First-principles data

Crystal  Space group  System  Theory  Result  experiment
InGaO3  R3c  -  PBEsol  lattice constant a 5.267 Å; lattice constant c 13.81 Å; density 6.981 g/cm³; mean distance to the nearest neighbour 1.980 Å; shortest distance from Ga to its first shell of neighbours 1.945 Å; longest distance from Ga to its first shell of neighbours 2.105 Å  -
NbWTe4  P-6m2  under biaxial strain of -3% in the (0001) plane, other dimensions fixed  PBEsol  theoretical band gap 0.0 eV  -
ScVSi2  Pmn21  (001) plane strained biaxially by +2%  LDA  volume 15 Å³/atom  -
Sn2GeSi  Pm  -3% uniaxial strain along [001]  PBE  longest distance from Ge to its first shell of neighbours 2.726 Å; mean transverse strain 0.608 %  -
SnTi2O6  C222  -  PBE  lowest optical phonon at the zone centre (negative if imaginary) -33.18 cm⁻¹; mean electronic relative permittivity 3.183  -
Ba2ZrTiO6  Amm2  -  MACE-MPA-0 (machine-learned potential)  volume 15 Å³/atom  -
Fe6CoNi5  P4/mmm  +3% biaxial strain in the (001) plane  PBEsol  spin polarisation near the Fermi level -45.03 %; largest spin moment on one atom 2.628 μB; mean in-plane stress, positive in tension 6.401 GPa  -
spinel Sc2MnS4  -  uniaxial strain ε = +1.6% along [001]  PW91  largest spin moment on one atom 4.194 μB  unstrained Sc2MnS4 (cubic spinel, Fd-3m): ordered moment 5.27 μB (single crystal, for Mn, 1.38 K, single-crystal neutron diffraction refinement)
ScVC2  R-3m  (10-10) plane strained biaxially by +1.2%  PBE  theoretical band gap 0.0 eV  -
ZrO2  Pca21  -0.5% biaxial strain in the (001) plane  PBE  volume 12 Å³/atom  unstrained ZrO2 (Pca21): volume 11.28 Å³/atom (diffraction)
LiCoGaF6  P321  -  PBE+U  energy of formation -2.8 eV/atom  -
α-quartz-type BAsO4  -  -  r2SCAN  volume 10 Å³/atom  volume 10.25 Å³/atom (diffraction)